Calculations on orthorhombic MnCr₂MoO₈ [#65] with r2SCAN+U yield a C_abs/V of a small sphere in water (400–700 nm) of 10 μm²/μm³ and a C_abs/V of a small sphere in water (700–1350 nm) of 3.8 μm²/μm³.
With DFT-r2SCAN, we obtain for tetragonal La₂MnIr₄P₃ [#115] a Fermi-level DOS projected onto La 5d orbitals (per eV per La atom) of 0.62, a Fermi-level DOS projected onto La 4f orbitals (per eV per La atom) of 0.094, a Fermi-level DOS projected onto Mn 3d orbitals (per eV per Mn atom) of 0.63, a Fermi-level DOS projected onto Ir 5d orbitals (per eV per Ir atom) of 0.31 and a Fermi-level DOS projected onto P 3p orbitals (per eV per P atom) of 0.22.
With r2SCAN+rVV10, we obtain for monoclinic Ag₂AuAsTe₄ [#10] an unscreened Drude plasma frequency ħω_p of 2.92 eV, a lowest bare plasma energy over all polarisations of 2.14 eV, a lowest-energy plasmon of 16.07 eV, a plasmonic quality factor −ε_1/ε_2 at 633 nm of 0.23, an α_s (opaque sample) of 34 % and a luminous transmittance T_lum for a 10 nm thin film of 13 %.
In experiments on ZrP (Fm-3m), the volume is 18.30 Å³/atom (diffraction). Calculations on ZrP [Fm-3m] with DFT-r2SCAN yield an average volume per atom of 18.5 Å^3/atom.